- orthorhombic Pd$_{2}$Ni$_{2}$Si (#65): PBEsol+SOC calculated band gap E$_{g}$ 0.00 eV
- monoclinic Ni$_{3}$PdMn$_{2}$ (#10): DFT (LDA) calculated band gap E$_{g}$ 0.00 eV
- Ru4IrPdGe2 (P-4m2), on the lattice of Fe4IrPdGe2: mBEEF calculated band gap E$_{g}$ 0.00 eV
- tetragonal AuPt$_{4}$Mn$_{5}$ (#123): DFT (LDA) (remark: not the ground state) calculated band gap E$_{g}$ 0.00 eV
- rhombohedral SnNS$_{3}$ (#148), ε_[11-20] = -3.6%, uniaxial: DFT-HSE06 calculated band gap E$_{g}$ 0.00 eV
- orthorhombic SnGeCSi$_{5}$ (#16): DFT-PBEsol calculated band gap E$_{g}$ 0.00 eV
- trigonal Ga$_{5}$InAsSb$_{5}$ (#156), ε_[0001] = -1.2%, uniaxial: DFT-PBEsol calculated band gap E$_{g}$ 0.00 eV
- AuTaCl6 (R-3): DFT-PBEsol calculated band gap E$_{g}$ 0.99 eV
- monoclinic C$_{4}$Te$_{6}$ (#14): HSE06+D3(BJ) calculated band gap E$_{g}$ 0.94 eV
- triclinic C$_{18}$H$_{10}$F$_{2}$N$_{2}$O$_{4}$ (#2): optB86b-vdW calculated band gap E$_{g}$ 0.00 eV
- monoclinic AlGaInSb$_{3}$ (#8), ε_[001] = +1.5%, uniaxial: DFT-HSE06 calculated band gap E$_{g}$ 0.96 eV
- orthorhombic zinc nitride (#69), ε_[001] = -3.6%, uniaxial: DFT-HSE06 (remark: doubtful) calculated band gap E$_{g}$ 0.37 eV [experiment: Zn3N2 (cubic anti-bixbyite, Ia-3): optical gap 1.35 eV (film, optical transmittance and reflectance)]
- rhombohedral ordered ZnS$_{0.25}$Te$_{0.75}$ (#160): DFT-PBEsol calculated band gap E$_{g}$ 0.44 eV
- HfCo4Ge6 (I-42m): DFT-r2SCAN calculated band gap E$_{g}$ 0.00 eV
- tetragonal Ni$_{3}$Ir$_{5}$ (#119), -1.6% (001) biaxial strain: HISS+SOC calculated band gap E$_{g}$ 0.00 eV
- monoclinic FeZrLuGe$_{2}$ (#12), lattice fixed to that of ScZrFeGe$_{2}$: WC calculated band gap E$_{g}$ 0.00 eV
- trigonal germanium diselenide (#152): DFT-PBEsol calculated band gap E$_{g}$ 0.90 eV [experiment: GeSe2 (amorphous): optical gap 2.18 eV (298 K, Tauc gap)]
- Rb2Ge2Se5 (P21/c), on the lattice of K2Ge2Se5: DFT-HSE06 calculated band gap E$_{g}$ 2.95 eV
- rhombohedral Ni$_{7}$W$_{6}$ (#166), +1% (0001) biaxial strain: DFT-PBEsol calculated band gap E$_{g}$ 0.00 eV
- Mo5V3 (Cmmm): DFT-PBEsol calculated band gap E$_{g}$ 0.00 eV
- cubic LaMg$_{2}$Eu (#225): DFT-PBEsol calculated band gap E$_{g}$ 0.00 eV
- monoclinic CoMoNb (#8): DFT-r2SCAN calculated band gap E$_{g}$ 0.00 eV
- Ba2AlTaO6 (Fm-3m): B3LYP calculated band gap E$_{g}$ 5.55 eV
- tetragonal AgRb$_{5}$O$_{2}$S (#123): r2SCAN-L calculated band gap E$_{g}$ 1.46 eV
- Rh4NiAl5 (P4/mmm), on the lattice of Co4NiAl5: DFT-r2SCAN calculated band gap E$_{g}$ 0.00 eV
- anticotunnite lithium oxide, +3% (100) biaxial strain: MN15 calculated band gap E$_{g}$ 8.62 eV [experiment: unstrained Li2O (Fm-3m): band gap 8.0 eV (single crystal)]
- monoclinic SnIBr$_{2}$ (#12): GW (G0W0@r2SCAN) calculated band gap E$_{g}$ 4.18 eV
- triclinic Cd$_{4}$ZnS$_{4}$Se (#1), ε_[010] = -1.5%, uniaxial: sX-LDA calculated band gap E$_{g}$ 1.72 eV
- trigonal Ti$_{4}$V$_{2}$C$_{3}$N$_{3}$ (#156): DFT-HSE06 calculated band gap E$_{g}$ 0.00 eV
- G-phase Al$_{12}$Mn, +1.5% (001) biaxial strain: rMS-RPBEl calculated band gap E$_{g}$ 0.00 eV
- monoclinic AuGe$_{4}$BiSb$_{4}$ (#3), pressurized to 3 GPa: HSE03 calculated band gap E$_{g}$ 0.00 eV
- trigonal Pt$_{4}$VSi$_{5}$ (#156): r2SCAN+SOC calculated band gap E$_{g}$ 0.00 eV